DFT results

CaLi2, slab model of the (10-10) surface, thickness ~11 Å, Sr replacing the outermost Ca atoms by GGA-PBEsol => vacuum work function 2.59 eV
TaW2N3(10-10) slab (space group P-62m), 12.9-Å-thick slab by GGA-PBEsol => vacuum work function 4.59 eV
MoCo2B4, slab model of the (001) surface, thickness ~12 Å, Mn replacing the outermost Co atoms by GGA-PBEsol => vacuum work function 4.62 eV
GeC(11-20) slab (space group R-3m), 8.1-Å-thick slab by HSEsol => vacuum work function 4.49 eV
SnCuO2 (space group P4mm), sheet, 4 layers by DFT-LDA (remark: doubtful) => vacuum work function 5.25 eV
NbAs (space group I41md), (100) surface, 5.2 Å film by SCAN => vacuum work function 4.49 eV
HfPdBi (space group I4mm), (110) surface, 14.3 Å film by GGA-PBEsol => vacuum work function 4.05 eV
Mo(110) slab, 13.4-Å-thick slab by r²SCAN+rVV10 => vacuum work function 4.66 eV; vs measured: work function = 4.95 eV ((110) face)
Hf4PtCd(100) slab (space group C2/m), 16.9-Å-thick slab by GGA-PBEsol => vacuum work function 4.16 eV
Zr2TiSnS5Se3, two-dimensional crystal by GGA-PBE (remark: doubtful) => vacuum work function 5.87 eV
PbSi9(11-20) slab (space group R3m), 7.9-Å-thick slab by r²SCAN => vacuum work function 4.69 eV
PtCu2Al2(001) slab (space group C2/m), 4.5-Å-thick slab by r²SCAN => vacuum work function 4.08 eV
Sr2RuNbO6 (space group I4/m), (100) surface, 11.1 Å film by GGA-PBEsol => vacuum work function 4.02 eV
Pd(111) slab, 6.8-Å-thick slab by GGA-PBEsol => vacuum work function 5.35 eV; vs measured: work function = 5.55 eV ((111) face)
1T-TaS2, two-dimensional crystal, 2 layers thick by DFT-LDA => vacuum work function 5.21 eV; vs measured: TaS2 (P-3m1): work function = 5.2 eV
TiS2 (space group P-3m1), two-dimensional crystal, 3 layers thick by PBE+D3(BJ) => vacuum work function 5.84 eV
CoCuAl2(100) slab (space group Pmn21), 4.1-Å-thick slab by GGA-PBEsol => vacuum work function 4.64 eV
WMoN2(100) slab (space group Imm2), 4.3-Å-thick slab by GGA-PBEsol => vacuum work function 4.31 eV
InBi, (100) film, about 10 Å thick, with As for the outermost Bi by GGA-PBEsol => vacuum work function 4.31 eV
LiSbSe2 (space group P4/nmm), sheet, 2 layers by r²SCAN+D3(BJ) (remark: doubtful) => vacuum work function 4.59 eV
MoNi, slab model of the (101) surface, t_film ≈ 11 Å, surface ∥ parent {111}_cubic by GGA-PBE => vacuum work function 4.88 eV
FeCo2NiB2(110) slab (space group Fmm2), 5.4-Å-thick slab by GGA-PBEsol => vacuum work function 4.70 eV
W2MoSi6(100) slab (space group C2/m), 11.8-Å-thick slab by revPBE => vacuum work function 4.66 eV
Al, slab model of the (10-10) surface, around 7 Å in thickness by PW91 => vacuum work function 4.23 eV